1. ordered GaP0.25As0.75 in Pm, #6, arsenic-site tellurium (TeAs) (site 5 of 6), substituted fraction x = 1/12: HSE06 calculated widest gap near the Fermi level 1.346 eV, calculated gap between filled and empty levels 0.000 eV; vs experimental value: GaP0.25As0.75 (alloy, F-43m): band gap = 1.72 eV (film, photoluminescence)
2. Tl2O2ClBr in Pmm2: HSE06+D3 calculated widest gap near the Fermi level 1.806 eV, calculated gap between filled and empty levels 1.806 eV